A sheet of Sb2Te3 (Pnma) (2 layers) was studied in PBE+D3(BJ), where its energy of cleavage equals 0.6 J m-2.
Within HSE06, a neutral missing Se atom (next to 3 W) in ordered W0.5Mo0.5Se2 (#187) (biaxial ε_∥ = +0.75% on (0001), 24 atoms/cell) is found to have a calculated largest energy gap near the Fermi level of 1.015 eV and a calculated energy of the lowest unoccupied state relative to the highest occupied state of 1.015 eV. As measured, W0.5Mo0.5Se2 (monolayer, P63/mmc) has an optical gap of 1.57 eV (monolayer, 300 K, photoluminescence).